Simulation summary

| Crystal | Symmetry | Case | Theory | Result | experiment |
|---|---|---|---|---|---|
| InZnScO4 | R3m | (11-20) plane strained biaxially by +1.5% | GGA-PBEsol | electron effective mass m* 0.25 m_e | - |
| BaMnSb2 | I4/mmm | +2% biaxial strain in the (001) plane | LDA | largest atomic spin magnetic moment 3.624 Bohr magnetons | BaMnSb2 (I4/mmm): ordered moment = 3.95 μB (for Mn, at 4 K, by neutron diffraction, on a single crystal) |
| Ba3C | P63/mcm | (0001) plane strained biaxially by -0.5% | GGA-PBE | a 7.740 Å; unit cell dimension c 7.372 Å; mass per unit volume 3.682 g/cm3; average distance from each atom to its closest neighbor 2.815 Å; d_min(Ba–first shell) 2.815 Å; longest center-to-vertex distance in the Ba coordination polyhedron 2.815 Å | - |
| Sn2HfO6 | P-3m1 | - | GGA-PBEsol | electron effective mass m* 0.26 m_e | - |
| SnC | P63mc | -0.8% uniaxial strain along [1-100] | GGA-PBEsol | ΔE vs. the undeformed cell 0.841 meV/atom; uniaxial stress σ (positive in tension) -1.882 GPa | - |
| Hf2Sn2S7Se | Cm | +2% uniaxial strain along [001] | SevenNet-l3i5 (machine-learned potential) | volume per atom 24.7 A^3/atom | - |
| ordered Cd0.5Zn0.5Ga2O4 | F-43m | ε_biax = -3.6% in the (110) plane, all other strains zero | GGA-PBEsol | ΔE vs. the undeformed cell 40.19 meV/atom; average in-plane stress (tensile positive) -17.06 GPa | - |
| Pd2PtFe | Fm-3m | 2 GPa | GGA-PBE | calculated band-gap energy 0.00 eV | - |